First-principles data

## Ba₂SbTaO₆ (space group #123)
MS2 results
calculated band-gap energy: 0.00 eV

## In₃PAs₂ (space group #119)
PET-OMAD-S (machine-learned potential) results
remark: without LO-TO splitting
highest-frequency Γ mode without LO–TO splitting: 300 cm^-1

## Tl₂SiF₆ (space group #225), -3% (111) biaxial strain
PET-OMAD-S (machine-learned potential) results
cell volume per atom: 16.2 A^3/atom

## Y₃LuO₆ (space group #146)
PBE results
remark: doubtful
directional harmonic mean hole mass ⟨1/m_h*⟩⁻¹: 2.235 m₀

## quartz (SiO₂) (space group #154)
SevenNet-l3i5 (machine-learned potential) results
energy relative to the I4/mmm phase: -2.44 meV atom⁻¹

## B₆N₃AsP₂ (space group #8), +3% (001) biaxial strain
PBEsol results
largest B–ligand distance in the first coordination shell: 1.944 Å
strain component in the direction normal to (001): -0.555 %

## Mn₃Co₃In₂N₂ (space group #47)
PBE results
calculated band-gap energy: 0.00 eV

## MoAl₅ (space group #182)
PET-OMAD-S (machine-learned potential) results
cell volume per atom: 15.1 A^3/atom
measured: volume 15.43 Å³/atom (diffraction)

## Sn₄SSeTe₂ (space group #10), (001)-plane biaxial strain: +3%, cell clamped out of plane
PBE results
calculated band-gap energy: 0.00 eV

## Al₅NP₃As (space group #44)
r2SCAN results
VRH shear modulus G: 55.91 GPa
isotropic Young's modulus in the Voigt–Reuss–Hill (VRH) scheme: 141.2 GPa
Poisson's ratio (Hill): 0.263
empirical-model Hv: 8.442 GPa
polycrystalline longitudinal sound velocity: 7.796 km s⁻¹

## Al₆Se₅S, two-dimensional structure, in-plane ε_xx = ε_yy = +2%
PBEsol results
VBM depth below vacuum: 5.86 eV

## CoPdNi₂ (space group #12), uniaxial strain ∥ [100]: +2%, transverse dimensions constant
PBE results
mean NN distance: 2.531 Å
shortest Co–X distance (X in the first shell): 2.541 Å
largest Co–ligand distance in the first coordination shell: 2.617 Å

## CsPbI₃ (space group #221), under 2 GPa
PBE results
cell volume per atom: 46.8 A^3/atom
measured: CsPbI3 (Pnma) at ambient pressure: volume 47.46 Å³/atom (295 K, diffraction)

## Cs₂Se, two-dimensional structure
LDA results
CBM depth below vacuum: 1.24 eV

## BaIn₂SnO₆ (space group #123)
MACE-MPA-0 (machine-learned potential) results
cell volume per atom: 14.9 A^3/atom

## CdMgSSe (space group #156)
PBE+D3(BJ) results
enthalpy of formation: -1.00 eV/atom